First-principles data

crystal	space group	case	theory	result	expt.
tetragonal CuIn3P2S2	P-4m2, no. 115	-	hybrid DFT (HSE06)	calculated minimum direct band gap 1.078 eV; directionally averaged hole effective mass (harmonic mean) 0.385 m_e; shear modulus (VRH average) 30.77 GPa; VRH Young's modulus 80.19 GPa; elastic stiffness coefficient c11 122.1 GPa; elastic stiffness coefficient c12 31.68 GPa	-
trigonal Hg2Cd4S3Se3	P3m1, no. 156	-	DFT (LDA)	cell volume per atom 25.7 A^3/atom	-
triclinic Co2Ir2Sb4TeSe3	P1, no. 1	-	hybrid DFT (HSE06)	volumetric mass density 9.662 g cm⁻³; avg. NN distance r_NN 2.506 Å; unit-cell parameter a 6.149 Å; b-axis lattice constant 6.151 Å; cell length c 6.152 Å; average bond length from Ir to its 6 closest atoms 2.587 Å	-
trigonal W2Zr2S7Se	P3m1, no. 156	-	rVV10	B_0 50 GPa	-
cubic CoS	F-43m, no. 216	-	hybrid DFT (HSE06)	average DOS within approximately ±0.2 eV of the Fermi level 0.837 states/eV per atom; avg. Fermi velocity v_F 6.093 10⁵ m/s	-
tetragonal TaVPt2Al2	P-4m2, no. 115	-	vdW-DF3-opt2	cell volume per atom 17.6 A^3/atom	-
rhombohedral InAlSb2	R3m, no. 160	-	hybrid DFT (HSE06)	calculated minimum direct band gap 1.032 eV	-
monoclinic InNbO4	C2/m, no. 12	-	DFT-PBEsol	cell volume per atom 14.2 A^3/atom	InNbO4 (P2/c): volume 11.96 Å³/atom (diffraction)
LiMgPtBi	F-43m	-	DFT (r2SCAN)	E_f -0.50 eV/atom	-
orthorhombic Ba2ZnGe	Amm2, no. 38	-	MACE-MPA-0 (machine-learned potential)	wavenumber of the lowest-lying optical phonon at the Brillouin zone centre (negative if imaginary) 53.98 cm^-1	-
RhPd3	I4/mmm	on the lattice of RhCu3	hybrid DFT (HSE06)	average DOS within approximately ±0.2 eV of the Fermi level 0.881 states/eV per atom; avg. Fermi velocity v_F 4.245 10⁵ m/s	-
orthorhombic GaAl2N3	Immm, no. 71	-	evGW0@r2SCAN	calculated minimum direct band gap 4.685 eV	GaAl2N3 (alloy, P63mc): band gap 4.87 eV (film, optical transmittance and reflectance)